Computed values

With PET-OMAD-S (machine-learned potential), we obtain for SbInS2Te (space group Imm2, orthorhombic) an enthalpy of formation of -0.12 eV atom⁻¹.
Calculations on K3SbS4 (space group I-43m, cubic) with DFT (r2SCAN) yield an enthalpy of formation of -1.07 eV atom⁻¹.
Calculations on Zr2NbO6 (space group P-3m1) with DFT (PBE) yield a volume of 10.9 Å³/atom.
Calculations on ZrN (space group P-6m2) with DFT (PBE) yield a D(E) averaged from about 0.2 eV below to about 0.2 eV above EF of 0.775 states/eV per atom and an energy difference ΔE with respect to the P63/mmc phase of 336.7 meV atom⁻¹.
Calculations on zinc-blende SiGe (space group F-43m) with DFT (PBE) yield a volume of 22.0 Å³/atom.
Calculations on TaMnGe4 (space group C2/m, monoclinic) with DFT (PBEsol) yield a D(E) averaged from about 0.2 eV below to about 0.2 eV above EF of 0.396 states/eV per atom, an electron spin polarization in an energy window around EF of 10.29 % and a maximum local spin moment of 1.353 μB.
With r2SCAN+SOC, we obtain for MgCu2-type SrAl2 (space group Fd-3m) a D(E) averaged from about 0.2 eV below to about 0.2 eV above EF of 0.454 states/eV per atom.
Calculations on PdAg2ZnAl4 (space group Amm2) (-0.8% biaxial strain in the (010) plane) with WC yield a volume of 15.6 Å³/atom.
Measurements on Ti (P63/mmc) find a volume of 17.64 Å³/atom (diffraction). Calculations on α-Ti (space group P63/mmc) with DFT (PBEsol) yield a volume of 16.7 Å³/atom.
In experiments on ZrSe2 (1T, P-3m1) at ambient pressure, the band gap is 1.1 eV. Calculations on ZrSe2 (space group P4_2/nmc, tetragonal) (at 2 GPa) with DFT (LDA) yield a calculated energy band gap of 0.31 eV.
Calculations on HfWN2 (space group P-3m1, trigonal) (+0.5% biaxial strain in the (10-10) plane) with DFT (PBEsol) yield a volume of 10.8 Å³/atom.
Calculations on Hf2Si2PCl (space group P4mm, tetragonal) with PET-OMAD-S (machine-learned potential) yield a G_VRH of 82.09 GPa, a VRH Young's modulus of 202.4 GPa, an elastic stiffness constant C11 of 213.4 GPa, an elastic stiffness constant C12 of 90.97 GPa, an elastic stiffness constant C13 of 78.12 GPa and an elastic stiffness constant C33 of 214.4 GPa.
Calculations on HfZrGe2O8 (space group I-4) (+3% biaxial strain in the (100) plane, other dimensions held) with DFT (PBE) yield an avg. NN distance rNN of 1.874 Å, a minimum first-shell coordination distance d_min of O of 1.817 Å and a maximum first-shell O–neighbour separation r_max of 1.820 Å.
Calculations on CoPd3Si8 (space group R-3m, rhombohedral) with DFT (LDA) yield a calculated energy band gap of 0.00 eV.
Calculations on Zn2SnGeO6 (space group R3, rhombohedral) (+0.75% biaxial strain in the (0001) plane) with DFT (PBE) yield an out-of-plane strain normal to (0001) of -0.616 %.
With r2SCAN0, we obtain for ScLuBiAlO6 (space group R3) a calculated lowest direct band-gap energy E_dir of 4.712 eV.
With DFT (LDA), we obtain for MgAg (space group R-3m) (-3% biaxial strain in the (0001) plane) (remark: without LO-TO splitting) a highest Γ-point phonon frequency of 249 1/cm.
With SevenNet-l3i5 (machine-learned potential), we obtain for KLaHf2Se6 (space group P4/mmm, tetragonal) a G_VRH of 22.47 GPa, a VRH Young's modulus of 60.40 GPa, an elastic stiffness constant C11 of 117.4 GPa, an elastic stiffness constant C12 of 30.34 GPa, an elastic stiffness constant C13 of 39.16 GPa and an elastic stiffness constant C33 of 130.1 GPa.
As measured, unstrained CsCu2Cl3 (Cmcm) has a volume of 26.35 Å³/atom (diffraction). With DFT (PBEsol), we obtain for CsCu2Cl3 (space group Cmcm, orthorhombic) (+0.8% biaxial strain in the (001) plane) a volume of 25.8 Å³/atom.
Experiment gives FeNi (P4/mmm) a volume of 11.49 Å³/atom (diffraction). Calculations on FeNi (space group Pm-3m, cubic) with DFT (PBEsol) yield a volume of 11.1 Å³/atom.
Calculations on ordered Ge0.1875Si0.8125 (space group Pm, monoclinic) (-0.75% biaxial strain in the (001) plane) with DFT (PBE) yield a hole effective mass mh* harmonically averaged over directions of 0.190 m0, an E_strained − E_unstrained of 1.594 meV atom⁻¹ and a ⟨σ∥⟩ (tension positive) of -1.582 GPa.
Calculations on a sheet of InCr3O4Cl4 with DFT (PBE) (remark: doubtful) yield a VBM depth below vacuum of 5.74 eV.
Calculations on RuBi2 (space group Pnnm) with PET-MAD-S 1.6 (machine-learned potential) yield a lowest zone-center optical phonon frequency (negative if imaginary) of 67.14 1/cm.
Calculations on InAlBi2 (space group Pmmm) with revTPSS yield a calculated energy band gap of 0.00 eV.